Computed values

C$_5$H$_3$ClN$_2$O$_2$ in P1, at p = 6 GPa
functional: rVV10
theoretical minimum direct band gap: 2.257 eV

YBS$_3$ in C2/m, under biaxial strain of +2.25% in the (001) plane
functional: vdW-DF2
elastic strain energy: 7.701 meV atom⁻¹
mean in-plane stress (negative in compression): 2.745 GPa

Al$_2$SeSBr$_2$ in P$\bar{1}$
functional: r²SCAN+D3(BJ)
theoretical minimum direct band gap: 3.711 eV

ordered Mg$_{1.5}$Zn$_{0.5}$In in P4/mmm
functional: rMS-RPBEl
mean atomic volume: 22 Å^3/atom

Pb2TiNbO6 in P4/mmm, +2% biaxial strain in the (001) plane, other dimensions held
functional: HISS
lowest optical phonon frequency at Γ (imaginary shown as negative): -75.53 cm⁻¹

HfTaB4 in Pmmm
functional: mBEEF
mean atomic volume: 9 Å^3/atom

C$_4$N$_6$ in Cmce
functional: CAM-B3LYP
theoretical minimum direct band gap: 6.382 eV

ordered Mg$_{0.5}$Hg$_{0.5}$Te in Pmn2$_1$
functional: SevenNet-l3i5 (machine-learned potential)
E$_{form}$: -0.4 eV per atom

orthorhombic ScLaO$_3$ in Pnma
functional: HSE06
theoretical electronic band gap: 5.9 eV
measured: band gap 6.0 eV (onset of optical conductivity)

Zn3Se2Te in Pmm2
functional: PBEsol
lowest optical phonon frequency at Γ (imaginary shown as negative): 40.73 cm⁻¹

CoPdO$_2$ delafossite, under biaxial strain of +2.4% in the (0001) plane, other dimensions fixed
functional: HSE06
remark: without LO-TO splitting
top zone-centre optical mode: 721 cm⁻¹
measured: unstrained CoPdO2 (delafossite, R-3m): highest zone-centre phonon 730 cm⁻¹ (single crystal)

In$_2$AuSrGe in I4mm
functional: SevenNet-l3i5 (machine-learned potential)
bulk modulus: 51 GPa

Fe$_4$La$_3$CaC$_4$ in I4mm
functional: HSEsol
theoretical electronic band gap: 0.0 eV

C49-TiSi$_2$
functional: LDA
mean atomic volume: 14 Å^3/atom
measured: TiSi2 (Fddd): volume 14.14 Å³/atom (diffraction)

Be$_2$Li$_3$NaS$_4$ in Cm
functional: r²SCAN+D3(BJ)
theoretical electronic band gap: 4.6 eV

ordered Rb$_{0.75}$K$_{0.25}$H in Pm$\bar{3}$m
functional: r²SCAN+D3(BJ)
E$_{form}$: -0.3 eV per atom